First-principles data

SevenNet-0 (machine-learned potential) gives Cd2 Hf1 O6 Sn1 (space group R3) a wavenumber of the lowest-lying optical phonon at the Brillouin zone centre (negative if imaginary) of 77.73 1/cm. LDA (VWN) predicts that Re1 Ru1 (space group P3m1) has a DOS within ~0.2 eV of E_F of 0.758 states/eV per atom. DFT (PBE) predicts that Ba2CuO2Te (space group P4/mmm) (-0.5% uniaxial strain along [001]) has a mean ε_trans of 0.078 %. r²SCAN+D3(BJ) predicts that Bi2Te3-type diindium tritelluride has a length of lattice vector a of 4.271 Å, a lattice constant c of 29.30 Å, a theoretical density of 6.592 g/cm3 and a ⟨d_NN⟩ of 2.933 Å. As measured, it has a = 4.27, c = 29.65 Å (tetradymite type, high-pressure phase). As measured, In2Te3 (α, ordered-vacancy zincblende type, F-43m) has a density of 5.79 g/cm³ (probably mixture of two ordered phases). DFT (PBE) gives Li1 Pt7 (space group Fm-3m) a DOS within ~0.2 eV of E_F of 1.131 states/eV per atom. rVV10 gives ordered W0.75Mo0.25S2 (space group P-6m2) (under +2.4% shear between [0001] and [11-20]) a calculated bandgap energy of 0.8 eV. In the lab, W0.75Mo0.25S2 (alloy, P63/mmc) shows a band gap of 2.27 eV (1 layer, 300 K, scanning tunnelling spectroscopy). DFT (r2SCAN) predicts that Bi2RuFeO6 (space group R3) (-1.6% uniaxial strain along [0001]) has a DOS within ~0.2 eV of E_F of 0.357 states/eV per atom, a spin polarisation of the electronic states near the Fermi level of -99.97 %, a maximum local spin moment of 3.937 Bohr magnetons, a total energy per atom referenced to zero strain of 0.972 meV atom⁻¹ and a tension-positive uniaxial stress of -1.297 GPa. DFT (r2SCAN) predicts that ordered Sn0.5Ge0.5 (space group P6_3mc) ([11-20] axis strained uniaxially by +1.6%) has a wavenumber of the lowest-lying optical phonon at the Brillouin zone centre (negative if imaginary) of 40.77 1/cm. DFT (PBE) gives CuBiOTe (space group P4/nmm) (-0.5% biaxial strain in the (001) plane) a total energy per atom referenced to zero strain of 0.459 meV atom⁻¹ and a ⟨σ_∥⟩ (tension positive) of -0.594 GPa. HSE06@PBE gives Ga1 In1 S3 (space group C2/m) ((001)-plane biaxial strain: -0.5%) a calculated direct band gap of 1.858 eV. Experiment gives unstrained Ga1 In1 S3 (P61) a band gap of 2.73 eV (imaging spectroscopic ellipsometry). PBE+D3(BJ) gives MoTaS3Se (space group P-6m2) a theoretical density of 6.700 g/cm3, a ⟨d_NN⟩ of 2.455 Å, a length of lattice vector a of 3.257 Å, a lattice constant c of 24.40 Å and an average nearest-neighbor distance at the 6-coordinate Ta site of 2.509 Å. DFT (PBEsol) predicts that Ga1 O7 V1 Y2 (space group Cm) has a length of lattice vector a of 6.873 Å, a unit-cell parameter b of 9.243 Å, a lattice constant c of 5.055 Å, a theoretical density of 4.342 g/cm3, a ⟨d_NN⟩ of 1.844 Å and a β (conventional cell) of 102.2 deg. PBE+D3(BJ) predicts that SnSTe (space group R3m) (on the lattice of WSTe) has a ⟨d_NN⟩ of 2.693 Å and an average nearest-neighbor distance at the 6-coordinate Sn site of 2.836 Å. DFT (PBEsol) predicts that ordered In0.75Al0.25P (space group P3m1) has a bulk modulus of 71 GPa. DFT (PBEsol) predicts that Ba3 C2 Sn2 Zr3 (space group P-4m2) has a theoretical density of 6.330 g/cm3, a ⟨d_NN⟩ of 2.611 Å, a length of lattice vector a of 4.891 Å, a lattice constant c of 10.39 Å and an average nearest-neighbor distance at the 2-coordinate Ba site of 2.701 Å. DFT (LDA) predicts that a free-standing 2D crystal of GaTe (gallium(II) telluride) (both in-plane lattice constants changed by +1%) has an E_vac − E_VBM of 5.2 eV. HSE03 gives O6 Sn1 Sr1 Ti2 (space group P4/mmm) a calculated direct band gap of 2.459 eV. DFT (LDA) gives Ag3 Cu3 Sn2 (space group Pmm2) ((001)-plane biaxial strain: -1%) (remark: doubtful: the k-mesh, or the interpolation on it, may be too coarse) a DOS within ~0.2 eV of E_F of 0.264 states/eV per atom. PET-OMat-S (machine-learned potential) predicts that Ga1 O3 Sc1 (space group R-3) ([11-20] axis strained uniaxially by +0.75%) has a total energy per atom referenced to zero strain of 0.389 meV atom⁻¹ and a tension-positive uniaxial stress of 1.538 GPa. hybrid DFT (HSE06) predicts that cubic CsMnF3 (space group Pm-3m) (on the lattice of CsCdF3) has a calculated bandgap energy of 4.6 eV. rev-vdW-DF2 gives ordered Mg0.5Cd0.5O (space group P4/nmm) (remark: without LO-TO splitting) an ω_max(Γ) of 559 1/cm. DFT (PBEsol) gives SrCaHf2O6 (space group P4/mmm) a ΔH_f of -3.4 eV atom⁻¹. PBE+D3(BJ) gives IrTe2 (space group P-3m1) (+2% biaxial strain in the (0001) plane) a cell volume per atom of 24 A^3/atom. When unstrained IrTe2 (C2) is measured, the volume is 23.77 Å³/atom (100 K, diffraction). DFT (r2SCAN) predicts that Mo1 Se6 Ta1 V2 (space group R3) (remark: doubtful: it includes the strain energy of another functional's geometry) has a ΔH_f of -0.7 eV atom⁻¹. DFT (PBE) predicts that Ru1 Si2 (space group Fm-3m) (at the lattice parameters of NiSi2) (remark: without LO-TO splitting) has an ω_max(Γ) of 347 1/cm. LAK predicts that Co3 Fe4 Pt1 (space group P4/mmm) (at the lattice parameters of Fe4Co3Ni) has a magnetization M of 2.2 μB/atom. rVV10 predicts that B1 Ni6 Si2 (space group P-62m) has a DOS(E_F) of 0.471 states/eV per atom. PET-OMAD-S (machine-learned potential) gives C2 Rh6 Sc1 Te2 (space group Pm) a cell volume per atom of 15 A^3/atom. DFT (PBEsol) gives TiAl3-type Pd3In (space group I4/mmm) (starting from I4/mmm structure 2) a C13 of 161.4 GPa, a C33 of 203.5 GPa, a C44 of 87.74 GPa, an energy relative to the I4/mmm (form 1) phase of 7.910 meV atom⁻¹, a Voigt-Reuss-Hill Poisson ratio ν_VRH of 0.362 and a polycrystalline P-wave velocity of 4.591 km/s. GW (G₀W₀@PBE) gives ordered Mg0.5Zn0.5O (space group Pmn2_1) a calculated bandgap energy of 3.4 eV. Experiment gives Mg0.5Zn0.5O (alloy) a band gap of 4.5 eV (film). PBE+D4 gives chalcopyrite copper indium diselenide ([110] axis strained uniaxially by +0.8%) a cell volume per atom of 25 A^3/atom. When unstrained CuInSe2 (I-42d) is measured, the volume is 24.26 Å³/atom (diffraction). DFT (PBEsol) gives Fe1 La2 S6 Zr1 (space group Fm-3m) (remark: doubtful: the gap is so narrow that the bands may be crossed or inverted) a calculated bandgap energy of 0.0 eV.